With HSE06, we obtain for ScNb$_3$Zr$_2$ (P$\bar{6}$2m, No. 189) a computed bandgap energy of 0.00 eV.
With HSE06, we obtain for VAu$_5$ (P2/m, No. 10) (biaxially strained by +1.5% in the (001) plane) a computed bandgap energy of 0.00 eV.
With HSE06, we obtain for ScAgCd$_2$ (Fm$\bar{3}$m, No. 225) a computed bandgap energy of 0.00 eV.
With HSE06, we obtain for In$_4$PAs$_2$Sb (R3m, No. 160) a computed bandgap energy of 0.00 eV.
With HSEsol, we obtain for Y2La4Pd3Pt3 (I4/mmm) (on the lattice of Ca2La4Pd3Pt3) a computed bandgap energy of 0.00 eV.
With PBEsol, we obtain for CaLaAgGa (F-43m) a computed bandgap energy of 0.00 eV.
Calculations on Al$_2$Se$_5$ (I4/m, No. 87) (-1% [100] uniaxial strain) with evGW0@r2SCAN yield a computed bandgap energy of 2.71 eV.
Calculations on HgGa2Se2 (C2/m) with PBEsol yield a computed bandgap energy of 0.99 eV.
In the lab, MgZnO2 (alloy, P63mc) shows a band gap of 4.5 eV (film). Calculations on MgZnO$_2$ (P$\bar{4}$m2, No. 115) (biaxially strained by +1% in the (001) plane) with B3LYP yield a computed bandgap energy of 3.88 eV.
Calculations on Au2In2BiSb (P-4m2) (+3% biaxial strain in the (001) plane) with HSE06 yield a computed bandgap energy of 0.00 eV.
With HSE06+D3(BJ), we obtain for TaPt$_2$Se$_2$S$_3$Te (Cm, No. 8) a computed bandgap energy of 0.00 eV.
Experimentally, RuAl (Pm-3m) has a band gap of 0 eV (metallic, no gap). With HSE06, we obtain for ruthenium aluminide (RuAl) (Pm, No. 6) a computed bandgap energy of 0.00 eV.
With HSE06, we obtain for SrCaPt$_2$Ge$_6$ (Amm2, No. 38) a computed bandgap energy of 0.00 eV.
With mTASK, we obtain for M'-LuTaO4 (P2/c) a computed bandgap energy of 5.41 eV.
Calculations on Hg$_4$MgZnSeTe$_5$ (Cm, No. 8) with HSE06 yield a computed bandgap energy of 0.60 eV.
With HSE12s, we obtain for Sc6AlN7 (Immm) (+1.6% biaxial strain in the (001) plane, other dimensions held) a computed bandgap energy of 1.33 eV.
Calculations on GeSi$_7$ (Cm, No. 8) (biaxially strained by -2.4% in the (001) plane) with LC-ωPBE yield a computed bandgap energy of 4.96 eV.
With PBEsol+DMFT, we obtain for Ni$_2$AuZn (C2/m, No. 12) a computed bandgap energy of 0.00 eV.
With HSE06, we obtain for Si$_7$C (P$\bar{4}$m2, No. 115) (remark: doubtful) a computed bandgap energy of 0.27 eV.
With HSE06, we obtain for Cd$_6$S$_5$Se (P31m, No. 157) a computed bandgap energy of 2.05 eV.
With ωB97X, we obtain for AgHg$_2$TlTe$_4$ (I$\bar{4}$2m, No. 121) a computed bandgap energy of 3.49 eV.
With DD-r2SCANH, we obtain for SrGeO$_2$ (Pmmn, No. 59) a computed bandgap energy of 3.97 eV.
Calculations on TaW$_2$Mo$_5$ (I4/mmm, No. 139) with optB88-vdW yield a computed bandgap energy of 0.00 eV.
When SiC (P63mc) is measured, the band gap is 3.33 eV (2H, indirect, exciton gap). With HSE06, we obtain for wurtzite silicon carbide a computed bandgap energy of 3.19 eV.